DFT results

We ran r²SCAN on Pt5Ni (P4/mmm) (spins alternating (100) planes) and found that its atomic volume is 15 Å³ per atom.
We ran PBEsol on tetragonal Sc₈Fe₂InGa₅ (I4/mmm, #139) and found that its atomic volume is 18 Å³ per atom.
When La2RhIn4Ge2 (I4/mmm) is calculated with r²SCAN, the atomic volume is 24 Å³ per atom.
When Mg4Zn3O7 (R3m) is calculated with r²SCAN, the atomic volume is 9 Å³ per atom.
When rhombohedral Rb₂K₂ZnBi₂ (R3̄m, #166) is calculated with r²SCAN, the atomic volume is 47 Å³ per atom.
We ran PET-MAD-S 1.6+D3(BJ) (machine-learned potential) on C6H3F3 (C2/c) (at 1 GPa) and found that its atomic volume is 10 Å³ per atom. Experiment gives C6H3F3 (C2/c) at ambient pressure a volume of 11.65 Å³/atom (233 K, diffraction).
When triclinic C₈H₁₆N₂O₈S₂ (P1̄, #2) (-1.5% strain applied along the [001] axis) is calculated with PET-MAD-S 1.6+D3(BJ) (machine-learned potential), the atomic volume is 9 Å³ per atom. Measurements on unstrained C8H16N2O8S2 (P-1) find a volume of 9.32 Å³/atom (295 K, diffraction).
When tetragonal LiLuCl₄ (I4₁/a, #88) (under biaxial strain of +1.2% in the (100) plane) is calculated with MACE-MPA-0 (machine-learned potential), the atomic volume is 23 Å³ per atom.